{"formula": "V2O5", "sg": "C2/m", "case": "temperature: 300", "xc": "r²SCAN+rVV10", "share of the heat-carrying phonons' scattering that is by four-phonon collisions at 300 K by the Boltzmann equation in r2SCAN [%]": 18, "free path beyond which half of the heat is carried at 300 K by the Boltzmann equation in r2SCAN [nm]": 12.6}
{"formula": "CaBe2Ge2", "sg": "P4/nmm, #129", "xc": "r2SCAN", "formation energy [eV/atom]": -0.31}
{"formula": "Zr5GaSn3", "sg": "P63/mcm, #193", "xc": "PBEsol, at 300 K with vibrations", "volume at 300 K with vibrations by PBEsol [Å³ per atom]": 20.98, "measured": "volume 21.21 Å³/atom (diffraction)"}
{"formula": "ThTcPO", "sg": "P4/nmm, #129", "xc": "r2SCAN", "magnetic moment [μB/atom]": 0.00}
{"formula": "Ca2PCl", "sg": "R-3m", "xc": "r²SCAN+rVV10", "volume [Å³/atom]": 25.0}
{"formula": "Nb4Mo11", "sg": "I4/m", "xc": "r2SCAN", "formation energy [eV/atom]": -0.10}
{"formula": "GaAl3O6", "sg": "Pna21, #33", "xc": "r2SCAN", "magnetic moment [μB/atom]": 0.00}
{"formula": "Li2P2S6", "sg": "C2/m, #12", "xc": "r²SCAN+D4", "remark": "without LO-TO splitting", "highest zone-center phonon [cm-1]": 647}